When orthorhombic TiSi$_2$ (titanium disilicide) (Fddd, #70) (a shortest, b intermediate, c longest) is calculated with r2SCAN meta-GGA, the lattice constant a is 4.783 Å, the lattice constant b is 8.236 Å and the lattice constant c is 8.526 Å. In experiments on it, a = 4.8, b = 8.27, c = 8.55 Å (quoted from Rosenkranz and Frommeyer, on the paper's own axes).
When Li+V co-substituted AlN in the zinc blende structure (cation site fractions: Li 16.7%, V 16.7%) (σ = 0, single SQS configuration, Al$_{32}$Li$_8$V$_8$N$_{48}$) is calculated with DFT-LDA (remark: not checked against measurements; an electronic state is unsure), the lattice constant a is 4.370 Å.
We ran DFT-LDA on Mg-doped layered hexagonal ZnO (16.7% of cation sites, layers held flat) (wz (0001) in-plane lattice, ε$_∥$ = -2%, 1 SQS, Zn$_{40}$Mg$_8$O$_{48}$) (remark: not checked against measurements) and found that its lattice constant a is 3.131 Å and its lattice constant c is 5.194 Å.
We ran r²SCAN+rVV10 on perovskite SrSnO3 (stress-free, space group Pnma, pseudocubic axes a ≤ b ≤ c) and found that its lattice constant a is 4.034 Å, its lattice constant b is 4.039 Å, its lattice constant c is 4.039 Å and its volume per formula unit is 65.81 Å³.
When CuAu-type LiBi is calculated with RPBE, the lattice constant a is 3.399 Å and the lattice constant c is 4.296 Å. Experiment gives it a = 3.37, c = 4.26 Å (α).
We ran r2SCAN meta-GGA on α-tantalum hemicarbide (P$\bar{3}$m1, #164) and found that its lattice constant a is 3.110 Å and its lattice constant c is 4.942 Å. Measurements on it find a = 3.103, c = 4.938 Å (β, hexagonal).
When polar o-HfO$_2$ with 6.25% of the cations replaced by In and 1.56% of the O sites left vacant as compensation ((001) film, 0% epitaxial strain, one Hf$_{30}$In$_2$O$_{63}$ SQS supercell) is calculated with DFT-LDA (remark: not checked against measurements), the lattice constant a is 5.184 Å, the lattice constant b is 4.987 Å and the lattice constant c is 5.017 Å.
We ran r²SCAN+rVV10 on a (110) superlattice of rutile TiO2 and ZrO2 (2 and 1 cation planes in turn, stress-free, space group P-1, the ideal rutile cell's axes a ≤ b) (remark: not checked against measurements; the rutile cell can't hold a distortion that may lower it) and found that its lattice constant a is 4.699 Å, its lattice constant b is 4.714 Å, its lattice constant c is 3.078 Å, its volume per formula unit is 34.07 Å³ and its largest deviation of a cell angle from 90° is 1.6 degrees.
We ran r²SCAN+rVV10 on polar orthorhombic (Pca21) ZrO2 ((101) film at 0% biaxial strain) (remark: not checked against measurements) and found that its lattice constant a is 5.271 Å, its lattice constant b is 5.061 Å and its lattice constant c is 5.083 Å.
When Gd-doped rocksalt Al$_{0.67}$Sc$_{0.33}$N with 2.08% of the cation sites substituted (σ = 0, single SQS configuration, Al$_{31}$Sc$_{16}$GdN$_{48}$) is calculated with r²SCAN+rVV10 (remark: not checked against measurements), the lattice constant a is 4.240 Å.
When FE-phase ZrO$_2$ (Pca21) with [Sr] = 6.25% of cation sites, compensating [V_O] = 3.12% of O sites and the dopants filling consecutive cation c-planes one by one (fully relaxed Zr$_{30}$Sr$_2$O$_{62}$ supercell) is calculated with HSE06 hybrid DFT (remark: not checked against measurements), the lattice constant a is 5.271 Å, the lattice constant b is 5.085 Å and the lattice constant c is 5.132 Å.
We ran r²SCAN+rVV10 on B-substituted wurtzite GaN (8.33% cation-site substitution) ((0001) film, -1% epitaxial strain, one Ga$_{44}$B$_4$N$_{48}$ SQS supercell) (remark: not checked against measurements) and found that its lattice constant a is 3.094 Å and its lattice constant c is 5.119 Å.
When Ca and Sn co-doped wurtzite GaN (12.5% and 12.5% of cation sites, respectively) (σ = 0, single SQS configuration, Ga$_{36}$Ca$_6$Sn$_6$N$_{48}$) is calculated with DFT (PBEsol) (remark: not checked against measurements), the lattice constant a is 3.299 Å and the lattice constant c is 5.306 Å.
We ran r²SCAN+rVV10 on Pca2₁ ZrO$_2$ with 6.25% Ce on the cation sites ((001) film, +1% epitaxial strain, one Zr$_{30}$Ce$_2$O$_{64}$ SQS supercell) (remark: not checked against measurements) and found that its lattice constant a is 5.341 Å, its lattice constant b is 5.139 Å and its lattice constant c is 5.079 Å.
When TiO$_2$ (rutile phase, 8-f.u. supercell, 1 Ti replaced with Ge) (0% biaxially strained (110) layer, C2/m symmetry, axes in the ideal rutile setting, a ≤ b) is calculated with DFT-LDA (remark: not checked against measurements; for one orientation of the dopants), the lattice constant a is 4.533 Å, the lattice constant b is 4.533 Å, the lattice constant c is 2.916 Å, the volume per formula unit is 29.95 Å³ and the largest deviation of a cell angle from 90° is 0.1 degrees.
We ran DFT-LDA on the noncentrosymmetric orthorhombic Pca2₁ polymorph of HfO$_2$ ((011) film, equibiaxial strain -2% (tensile positive)) (remark: not checked against measurements) and found that its lattice constant a is 5.079 Å, its lattice constant b is 4.984 Å and its lattice constant c is 4.988 Å.
When polar orthorhombic (Pca21) HfO2 with N on 1.56% of the anion sites and F on 1.56% of the anion sites (stress-free, Hf32O62NF cell) is calculated with DFT (PBEsol) (remark: not checked against measurements), the lattice constant a is 5.229 Å, the lattice constant b is 5.022 Å and the lattice constant c is 5.050 Å.
When tetragonal PtHg$_2$ intermetallic (P4/mmm, #123) is calculated with DFT (PBEsol) (remark: the lattice has imaginary phonons at 295 K in one or more functionals), the lattice constant a is 4.726 Å and the lattice constant c is 2.927 Å. Measurements on it find a = 4.68, c = 2.91 Å.
We ran DFT (PBEsol) on Be and Sn co-doped wurtzite GaN (12.5% and 12.5% of cation sites, respectively) (σ = 0, single SQS configuration, Ga$_{36}$Be$_6$Sn$_6$N$_{48}$) (remark: not checked against measurements) and found that its lattice constant a is 3.182 Å and its lattice constant c is 5.169 Å.
When orthorhombic LaPt intermetallic (Cmcm, #63) is calculated with RPBE, the lattice constant a is 4.0332 Å, the lattice constant b is 11.2927 Å and the lattice constant c is 4.6159 Å. In the lab, LaPt (Cmcm) shows a = 3.974, b = 11.037, c = 4.558 Å (on the paper's own axes).
When Sc-doped rocksalt GaN with 12.5% of the cation sites substituted (σ = 0, single SQS configuration, Ga$_{42}$Sc$_6$N$_{48}$) is calculated with r2SCAN meta-GGA, the lattice constant a is 4.259 Å.
When polar orthorhombic (Pca21) HfO2 with Y on 12.5% of the cation sites, Si on 6.25% of the cation sites and compensating vacancies on 3.12% of the O sites (stress-free, one quasi-random Hf26Y4Si2O62 cell) is calculated with HSE06 hybrid DFT (remark: not checked against measurements; the polar phase is strongly distorted), the lattice constant a is 5.308 Å, the lattice constant b is 5.076 Å and the lattice constant c is 5.119 Å.
We ran r2SCAN meta-GGA on zincblende GaN with 12.5% Hf and 4.17% charge-compensating vacancies on the cation sublattice (σ = 0, single SQS configuration, Ga$_{40}$Hf$_6$N$_{48}$) (remark: not checked against measurements) and found that its lattice constant a is 4.540 Å.
When Yb-substituted wurtzite AlN (16.7% cation-site substitution) (σ = 0, single SQS configuration, Al$_{40}$Yb$_8$N$_{48}$) is calculated with DFT-LDA (remark: not checked against measurements), the lattice constant a is 3.194 Å and the lattice constant c is 5.010 Å.